First-principles data

Compound; Space group; System; experiment; Theory; Result
Y2Sc2GaN5; No. 71; -; -; MVS; calculated smallest direct gap 1.286 eV
CaSiAs2; No. 122; -; -; HSE06; calculated smallest direct gap 2.116 eV
SrAg2SiTe4; No. 23; -; -; HSE06; "calculated smallest direct gap 0.307 eV; hole mass (harmonic mean over directions) 0.254 m_e"
RbScCdF6; No. 149; -; -; HSE06; calculated smallest direct gap 7.313 eV
InAl2P3; No. 119; P = 6 GPa; -; PBEsol; calculated smallest direct gap 1.584 eV
K2NiF4-type dibarium stannate; -; -; -; HSE06; calculated smallest direct gap 4.808 eV
ordered Sc0.5Ga0.5N; No. 10; -; -; TASK; calculated smallest direct gap 2.170 eV
BiSCl (bismuth thiochloride); No. 156; -; BiSCl (Pnma): band gap = 1.89 eV (experimental value quoted from Springer Materials); vdW-DF3-opt1; calculated smallest direct gap 1.548 eV
ZnHOF; No. 160; input structure in space group R3m; -; r2SCAN+D3(BJ)-ATM; calculated smallest direct gap 3.643 eV
HfGeO4; Cmmm; +3% biaxial strain in the (001) plane; -; DD-r2SCANH; calculated smallest direct gap 4.048 eV
MgSnF6 (magnesium hexafluorostannate); No. 225; P = 8 GPa; -; HSE06; calculated smallest direct gap 8.114 eV
Rb2ZnO2; No. 72; in the K2ZnO2 lattice; -; DD-RSH-CAM; calculated smallest direct gap 6.102 eV
Rb2PdF2Cl2; No. 25; -; -; TM; calculated smallest direct gap 1.669 eV
AgCuHgGeSe4; No. 82; -; -; r2SCAN0; calculated smallest direct gap 1.176 eV
Hf2Ir2BiSb; No. 115; -; -; B3PW91; calculated smallest direct gap 1.167 eV
wolframite indium orthotantalate; -; +6.75% shear, axes [100] and [010]; -; DD-r2SCANH; calculated smallest direct gap 6.367 eV
SrInS2Cl; No. 12; in the SrBiS2Cl lattice; -; DD-r2SCANH; calculated smallest direct gap 3.112 eV
SICl; P1; on the lattice of SeICl; -; GW (G₀W₀@HSE06); calculated smallest direct gap 3.512 eV
Rb2BeO2; No. 139; in the K2BeO2 lattice; -; evGW@r2SCAN; calculated smallest direct gap 6.125 eV
wurtzite MgTe; P63mc; -1% uniaxial strain along [11-20]; unstrained MgTe (β, wurtzite, P63mc): band gap = 3.49 eV (direct); HSE06; "calculated smallest direct gap 3.291 eV; energy relative to the unstrained cell 0.398 meV/atom; uniaxial stress, positive in tension -0.378 GPa"
ilmenite-type zinc metagermanate; No. 148; +3% equibiaxial strain in (11-20); -; WC; calculated smallest direct gap 2.230 eV
Sc2S2Te; Immm; +3% biaxial strain in the (100) plane; -; PBEsol; calculated smallest direct gap 1.067 eV
Na3H2F; No. 71; -; -; PBE0-1/3+SOC; "calculated smallest direct gap 7.637 eV; shear modulus (Hill average) 24.25 GPa; Young's modulus (Hill average) 57.76 GPa; Poisson's ratio (Hill average) 0.191; longitudinal speed of sound in a polycrystal 5.804 km/s; transverse speed of sound in a polycrystal 3.587 km/s"
SnS2 (stannic sulfide); No. 166; -; SnS2 (CdI2 type (C6), P-3m1): smallest direct gap = 2.88 eV (direct transition, optical absorption); LDA (VWN); calculated smallest direct gap 1.501 eV